Calculated properties

- Pb3SnO6 in R-3, at 3 GPa: DFT-HSE06 a 5.865 Å, unit-cell parameter c 14.05 Å, density 9.957 g/cm³, mean nearest-neighbor separation 2.158 Å, shortest bond length from Pb to its first coordination sphere 2.150 Å, longest Pb bond length in the first coordination shell 2.656 Å
- Bi2S2BrI in Pmm2, No. 25: HSE06+D3 a 4.170 Å, b-axis length 5.508 Å, unit-cell parameter c 8.890 Å, density 5.602 g/cm³, mean nearest-neighbor separation 2.859 Å, mean bond length at the I site for 2-fold coordination 3.073 Å
- Ga2Al2PAs3 in Fmm2, No. 42, biaxial ε_∥ = -0.75%, (001) plane: DFT-r2SCAN a 7.892 Å, b-axis length 7.892 Å, unit-cell parameter c 11.31 Å, density 4.237 g/cm³, mean nearest-neighbor separation 2.401 Å, shortest bond length from P to its first coordination sphere 2.375 Å
- Zr2Al in Amm2, No. 38: DFT-r2SCAN a 4.783 Å, b-axis length 9.575 Å, unit-cell parameter c 5.532 Å, density 5.490 g/cm³, mean nearest-neighbor separation 2.989 Å, mean bond length at the Zr site for 12-fold coordination 3.137 Å [expt.: Zr2Al (phase not stated): density 5.654 g/cm³ (X-ray density)]
- sphalerite-type CdTe, at a pressure of 1 GPa: DFT-r2SCAN a 6.508 Å, density 5.784 g/cm³, mean nearest-neighbor separation 2.818 Å, shortest bond length from Te to its first coordination sphere 2.818 Å, longest Te bond length in the first coordination shell 2.818 Å, ΔV/V -2.286 % [expt.: CdTe (F-43m) at ambient pressure: density 5.851 g/cm³ (single crystal); CdTe (zincblende, F-43m) at ambient pressure: a = 6.482 Å (298 K)]
- MgPtPd2 in P4/mmm, No. 123, biaxial ε_∥ = -1%, (001) plane: DFT-r2SCAN a 3.912 Å, unit-cell parameter c 3.944 Å, density 11.89 g/cm³, mean nearest-neighbor separation 2.766 Å, shortest bond length from Pt to its first coordination sphere 2.766 Å, longest Pt bond length in the first coordination shell 2.778 Å
- GaAlAsSb in Pmc2_1, No. 26, biaxial ε_∥ = -0.5%, (100) plane: DFT-HSE06 a 4.192 Å, b-axis length 7.187 Å, unit-cell parameter c 6.837 Å, density 4.731 g/cm³, mean nearest-neighbor separation 2.511 Å, shortest bond length from Sb to its first coordination sphere 2.630 Å
- L21 YPd2Sn, at a pressure of 2.5 GPa: DFT-r2SCAN a 6.707 Å, density 9.255 g/cm³, mean nearest-neighbor separation 2.904 Å, shortest bond length from Pd to its first coordination sphere 2.904 Å, longest Pd bond length in the first coordination shell 2.904 Å, ΔV/V -1.965 % [expt.: YPd2Sn (Fm-3m) at ambient pressure: a = 6.702 Å (diffraction)]
- Ba2OTe in P4/nmm, No. 129: DFT-r2SCAN a 5.072 Å, unit-cell parameter c 10.06 Å, density 5.367 g/cm³, mean nearest-neighbor separation 2.795 Å [expt.: a = 5.034, c = 9.944 Å (200 K, diffraction)]
- chalcopyrite ZnSiN2, biaxial ε_∥ = +1.2%, (001) plane: DFT-r2SCAN a 4.497 Å, unit-cell parameter c 8.189 Å, density 4.872 g/cm³, mean nearest-neighbor separation 1.826 Å, shortest bond length from Si to its first coordination sphere 1.749 Å, longest Si bond length in the first coordination shell 1.749 Å
- CaNb2O6 in C2/m, +1% biaxial strain in the (001) plane: DFT-r2SCAN a 10.09 Å, b-axis length 3.854 Å, unit-cell parameter c 7.200 Å, density 4.267 g/cm³, mean nearest-neighbor separation 1.917 Å, shortest bond length from O to its first coordination sphere 1.804 Å [expt.: unstrained CaNb2O6 (Pbcn): density 4.72 g/cm³]
- SnSiGe2 in R3m, No. 160: DFT-r2SCAN a 4.123 Å, unit-cell parameter c 20.29 Å, density 4.872 g/cm³, mean nearest-neighbor separation 2.461 Å, shortest bond length from Sn to its first coordination sphere 2.577 Å, longest Sn bond length in the first coordination shell 2.653 Å